Simulation summary

MS0 run on orthorhombic iron tetrafluoride [Cmmm], uniaxial strain ∥ [100]: +1.5%, transverse dimensions constant (remark: not the ground state) finished: max. atomic spin moment ms = 3.293 Bohr magnetons
r2SCAN+rVV10 run on rhombohedral Mn₃Te₄ [R3̄m] finished: max. atomic spin moment ms = 4.507 Bohr magnetons
r2SCANh run on RuNO2F6 [Cmmm], at 3 GPa finished: max. atomic spin moment ms = 1.868 Bohr magnetons
DFT-r2SCAN run on tetragonal Cs₂MoCl₄Br₂ [I4/mmm] finished: max. atomic spin moment ms = 1.504 Bohr magnetons
MS0 run on tetragonal AgMn₂InTe₄ [I4̄2m], (001) biaxial strain, ε = -0.75% finished: max. atomic spin moment ms = 4.335 Bohr magnetons, E_strain = 0.980 meV atom⁻¹, average in-plane normal stress (+ tensile, − compressive) = -0.214 GPa
DFT-r2SCAN run on orthorhombic MnAlF₅ [Immm], (100) biaxial strain, ε = +1.6% finished: max. atomic spin moment ms = 4.406 Bohr magnetons, E_strain = 4.468 meV atom⁻¹, average in-plane normal stress (+ tensile, − compressive) = 3.574 GPa [observed: unstrained MnAlF5 (phase not stated): ordered moment 4.05 μB (for Mn, 1.2 K)]
DFT (LDA) run on orthorhombic MgVO₃ [Cmcm], +1.6% biaxial strain parallel to (100), zero out-of-plane strain finished: max. atomic spin moment ms = 1.111 Bohr magnetons
DFT (LDA) run on CaMnCr4Se8 [F-43m], -0.5% uniaxial strain along [111] finished: max. atomic spin moment ms = 4.648 Bohr magnetons
r2SCAN+rVV10 run on Mn2CoAl [F-43m], +3% biaxial strain in the (110) plane, other dimensions held (remark: doubtful: the run may have ended in a false, metastable or unconverged electronic or spin state) finished: max. atomic spin moment ms = 3.704 Bohr magnetons
DFT-HSE06 run on hexagonal Mo₃Rh₂Co [P6̄m2] (remark: doubtful: the run may have ended in a false, metastable or unconverged electronic or spin state) finished: max. atomic spin moment ms = 2.128 Bohr magnetons
DFT-HSE06 run on monoclinic Fe₂As₂O₇ [C2/m] (remark: doubtful: it relaxed to a cell whose proportions differ from the given one's by over 8%) finished: max. atomic spin moment ms = 3.632 Bohr magnetons
PBEsol+U run on tetragonal Cs₂NiF₅ [P4/mmm], ε_[001] = -1.2%, uniaxial finished: max. atomic spin moment ms = 0.873 Bohr magnetons
DFT-PBEsol run on cubic In₂MnCdF₆ [Fm3̄m] (remark: not the ground state) finished: max. atomic spin moment ms = 4.260 Bohr magnetons
r2SCANh run on DyHBr2 [P63/mmc] finished: max. atomic spin moment ms = 4.867 Bohr magnetons
DFT-HSE06 run on monoclinic Na₂AuCoO₄ [Cm] finished: max. atomic spin moment ms = 1.738 Bohr magnetons
DFT-HSE06 run on monoclinic lithium manganese(III) oxide (remark: not the ground state) finished: max. atomic spin moment ms = 3.463 Bohr magnetons [observed: LiMnO2 (Pmmn): ordered moment 3.69 μB (for Mn, 11 K, neutron powder diffraction)]
PBEsol+U run on orthorhombic Ca₃VO₄ [Cmmm] (remark: not the ground state) finished: max. atomic spin moment ms = 2.626 Bohr magnetons
PBEsol+SOC run on half-Heusler ErPdBi finished: max. atomic spin moment ms = 2.421 Bohr magnetons, largest magnitude of the atomic orbital moment μL = 3.359 Bohr magnetons
LAK run on cubic manganese hexafluorotitanate [Fm3̄m], ε_[111] = +1%, uniaxial finished: max. atomic spin moment ms = 4.615 Bohr magnetons
DFT-PBEsol run on triclinic Ba₂LaRuO₆ [P1̄], (100) biaxial strain, ε = +1% (remark: not the ground state) finished: max. atomic spin moment ms = 1.670 Bohr magnetons, E_strain = 1.579 meV atom⁻¹, average in-plane normal stress (+ tensile, − compressive) = 1.656 GPa [observed: unstrained Ba2LaRuO6 (P-1): ordered moment 1.96 μB (powder, for Ru, neutron diffraction)]
EV93 run on tetragonal Sr₂MnSeO₆ [I4/m], same cell size and shape as Sr₂MnTeO₆ finished: max. atomic spin moment ms = 2.959 Bohr magnetons
WC run on anhydrous copper nitroprusside (FeCuC₅N₆O), (001) biaxial strain, ε = -1.2% finished: max. atomic spin moment ms = 0.627 Bohr magnetons
DFT-r2SCAN run on monoclinic Na₃TiCo₂O₆ [C2/m] finished: max. atomic spin moment ms = 2.874 Bohr magnetons
PBEsol+U run on tetragonal Li₃UO₄ [I4/mmm], ε_[100] = +3%, uniaxial finished: max. atomic spin moment ms = 0.809 Bohr magnetons, E_strain = 5.465 meV atom⁻¹, tension-positive uniaxial stress = 5.366 GPa